As measured, ZrOs (Pm-3m) has a = 3.263 Å (diffraction). When ZrOs (Pm-3m, no. 221) is calculated with DFT (PBEsol), the theoretical density is 13.65 g cm⁻³, the mean nearest-neighbour distance is 2.812 Å, the cell parameter a is 3.247 Å and the Zr-site bond length averaged over the 8 nearest neighbours is 2.812 Å.